formula	symmetry	method	result	experimental value
MgFeAs₂O₇	P2₁/c	r2SCAN+U	highest spin moment in any atom-centred sphere 3.37 μ_B; stabilization energy of the best altermagnetic state over the best competing magnetic state -0.8 meV per magnetic atom	-
Ba₂LaFeO₆	Fm-3m	r2SCAN+U	highest spin moment in any atom-centred sphere 2.80 μ_B	-
Ce3MnGaS7	P63	DFT (r2SCAN)	highest spin moment in any atom-centred sphere 4.21 μ_B; splitting between spin-up and spin-down bands averaged over the top 1 eV of filled states 0.008 eV; mean spin-splitting energy over the first 1 eV of the unoccupied bands 0.004 eV; stabilization energy of the best altermagnetic state over the best competing magnetic state 0.7 meV per magnetic atom	-
KAgCoBr₅	C2/c	r2SCAN+U+rVV10	highest spin moment in any atom-centred sphere 2.59 μ_B; stabilization energy of the best altermagnetic state over the best competing magnetic state -2.0 meV per magnetic atom	-
Ti₂PdAu₆	C2/m	DFT (r2SCAN)	highest spin moment in any atom-centred sphere 0.68 μ_B	-
LiFeW₂O₈	C2/c	r2SCAN+U	highest spin moment in any atom-centred sphere 4.01 μ_B	ordered moment = 4.2 μB (for Fe, give or take 0.1, the amplitude of a nearly circular cycloid, at 5 K, by neutron diffraction, on a powder)
V₂FeCo₂	Cmc2₁	DFT (r2SCAN)	highest spin moment in any atom-centred sphere 2.09 μ_B; stabilization energy of the best altermagnetic state over the best competing magnetic state -46 meV per magnetic atom	-
Sr2(O2)Br3	C2/m	r2SCAN+rVV10	highest spin moment in any atom-centred sphere 0.32 μ_B	-
Li2CeNiO4	I-4m2	r2SCAN+U	highest spin moment in any atom-centred sphere 1.65 μ_B	-
NpO(SO₄)	C2/c	r2SCAN+U	highest spin moment in any atom-centred sphere 2.50 μ_B; splitting between spin-up and spin-down bands averaged over the top 1 eV of filled states 0.034 eV; mean spin-splitting energy over the first 1 eV of the unoccupied bands 0.022 eV; stabilization energy of the best altermagnetic state over the best competing magnetic state 0.1 meV per magnetic atom	-
Sc₃Se	Pnma	DFT (r2SCAN)	highest spin moment in any atom-centred sphere 0.24 μ_B; splitting between spin-up and spin-down bands averaged over the top 1 eV of filled states 0.030 eV; mean spin-splitting energy over the first 1 eV of the unoccupied bands 0.031 eV; largest transport spin polarization 16 %; stabilization energy of the best altermagnetic state over the best competing magnetic state 12 meV per magnetic atom	-
Sr₂NbMoO₆	C2/m	r2SCAN+U	highest spin moment in any atom-centred sphere 1.63 μ_B	-
VFe₃Si₂	P-3m1	DFT (r2SCAN)	highest spin moment in any atom-centred sphere 1.40 μ_B	-
NbFeRuZn	I-4m2	DFT (r2SCAN)	highest spin moment in any atom-centred sphere 2.70 μ_B	-
Ti2CrFeIr2Al2	P-4m2	DFT (r2SCAN)	highest spin moment in any atom-centred sphere 2.84 μ_B	-
BaFe₂CmO₅	P4/mmm	r2SCAN+U	highest spin moment in any atom-centred sphere 6.51 μ_B	-
Ba₂HfVO₆	I4/mmm	r2SCAN+U	highest spin moment in any atom-centred sphere 0.79 μ_B	-
NbSeS	P6₃mc	r2SCAN+rVV10	highest spin moment in any atom-centred sphere 0.44 μ_B; stabilization energy of the best altermagnetic state over the best competing magnetic state -6.2 meV per magnetic atom	-
MgCdMnTe₃	P3m1	r2SCAN+rVV10	highest spin moment in any atom-centred sphere 4.39 μ_B	-
NbCoRu	P6₃/mmc	DFT (r2SCAN)	highest spin moment in any atom-centred sphere 0.65 μ_B	-
EuPtAs	I41md	DFT (r2SCAN)	highest spin moment in any atom-centred sphere 6.74 μ_B; stabilization energy of the best altermagnetic state over the best competing magnetic state -3.1 meV per magnetic atom	-
MnNiSb₂	P-3m1	DFT (r2SCAN)	highest spin moment in any atom-centred sphere 3.85 μ_B	-
BaSrCoWO₆	R3m	r2SCAN+U	highest spin moment in any atom-centred sphere 2.63 μ_B	-
FeNiP	I-4m2	DFT (r2SCAN)	highest spin moment in any atom-centred sphere 2.19 μ_B	-
manganotantalite (MnTa₂O₆)	-	r2SCAN+U	highest spin moment in any atom-centred sphere 4.13 μ_B; stabilization energy of the best altermagnetic state over the best competing magnetic state -4.7 meV per magnetic atom	-
Li₂MnHfS₄	P2/m	DFT (r2SCAN)	highest spin moment in any atom-centred sphere 4.33 μ_B	-
LiAg3Mn2O6	C2/m	r2SCAN+U	highest spin moment in any atom-centred sphere 2.69 μ_B	-
Cu₃NiF₆	C2/m	r2SCAN+U	highest spin moment in any atom-centred sphere 1.73 μ_B	-
Ga2AlCrO6	R3	r2SCAN+U	highest spin moment in any atom-centred sphere 2.43 μ_B	-
La₄CoAu₃	P4/mmm	DFT (r2SCAN)	highest spin moment in any atom-centred sphere 1.66 μ_B	-
TlBa₂Cu₂AmO₇	Pmm2	r2SCAN+U	highest spin moment in any atom-centred sphere 5.40 μ_B	-
Na3UGe2Te6	C2/m	r2SCAN+rVV10	highest spin moment in any atom-centred sphere 1.71 μ_B	-